orthorhombic NiCoPS3 (space group #31), double counting: following, kelvin: 600; PBEsol+DMFT at 600 K, paramagnetic; gap of the paramagnet by DMFT 0.0 eV; mass enhancement by DMFT 1.7; electronic heat capacity coefficient γ by DMFT, per formula unit 15.2 mJ/(mol K²); paramagnet's largest lasting local moment along one axis by DMFT 0.5 μB; largest instantaneous local moment along one axis by DMFT 1.31 μB
chalcopyrite NaPN2; r²SCANh; calculated band gap 6.1 eV
triclinic MgFeF6 (space group #2); r²SCAN+U; volume 12 Å³/atom
trigonal K3InIr2O9 (space group #164); r²SCAN; density 6.66 g/cm³; energy above competing phases 56 meV/atom; cohesive energy 4.23 eV/atom
Mn4Fe4Co7Si5 (space group R3m); r²SCAN; largest atomic moment 3.08 μB; magnetisation 1.42 T; size of the spin polarisation at Fermi level 49 %; lead of parallel spins over the best other order 27 meV per magnetic atom
Cs2TlSbCl6 (space group Fm-3m); r²SCAN; volume 36 Å³/atom
rhombohedral LaY2C (space group #166); PBE; calculated band gap 0.0 eV
hexagonal KBr (space group #194); PBE; density 2.61 g/cm³; cohesive energy 2.86 eV/atom [expt.: KBr (Fm-3m): cohesive energy = 3.05 eV per atom; KBr (NaCl type, Fm-3m): density = 2.75 g/cm³ (293 K, X-ray)]
tetragonal SrZnO2 (space group #122); PBE; magnetic moment 0.0 μB/atom
CaAl2Si2-type BaMg2As2; G₀W₀@r²SCAN (with r²SCAN's spin-orbit coupling added); calculated least direct gap by G0W0 with spin-orbit coupling 2.51 eV; calculated excess of the least direct gap over the band gap by G0W0 with spin-orbit coupling 0.53 eV
trigonal BaInSi (space group #156); PBE; formation energy -0.4 eV/atom
AgMnF3 (space group I4/mcm), start: r²SCAN; spin-polarised G₀W₀@r²SCAN (with PBEsol+U's spin-orbit coupling added); band gap by G0W0 from r2SCAN with spin-orbit coupling 2.98 eV; splitting of the conduction edge between the spins by G0W0 from r2SCAN with spin-orbit coupling 0.00 eV
orthorhombic SrMn2O4 (space group #40); r²SCAN; density 5.26 g/cm³; energy above competing phases 47 meV/atom; cohesive energy 5.21 eV/atom
MgAgAs-type LuPtSb; PBE; formation energy -1.2 eV/atom
tetragonal TlInSe2 (space group #140); HSEsol; calculated least direct gap 0.95 eV; density 7.25 g/cm³; energy above competing phases -47 meV/atom [expt.: smallest direct gap = 1.36 eV (TlSe type, single crystal, forbidden direct transition, extrapolated to zero pressure, optical absorption), density = 7.18 g/cm³ (tetragonal, single crystal, 293 K)]
cubic IrSn2 (space group #225); r²SCAN; volume 22 Å³/atom [expt.: volume = 21.22 Å³/atom (diffraction)]
monoclinic LiNbN2 (space group #11); HSE06; calculated least direct gap 2.24 eV
RbBaSb (space group P63/mmc); r²SCAN+rVV10; magnetic moment 0.0 μB/atom
CsLuF4 (space group C2221); r²SCAN; magnetic moment 0.0 μB/atom
CaLu4Au5 (space group Cmcm); r²SCAN; density 12.59 g/cm³; energy above competing phases 12 meV/atom; cohesive energy 4.56 eV/atom; states at Fermi level 0.67 per eV per atom
orthorhombic CaZn2N2 (space group #73); HSE06; calculated least direct gap 1.46 eV [expt.: CaZn2N2 (crystalline CaZn2N2, P-3m1): band gap = 1.9 eV (powder, 300 K, optical absorption)]
rhombohedral Li2Rh2Be15 (space group #166); PBE; volume 10 Å³/atom
LiFe3N (space group P4/mmm); r²SCAN; calculated band gap 0.0 eV
tetragonal Li2Ag2TiS4 (space group #121); HSE06; formation energy -1.1 eV/atom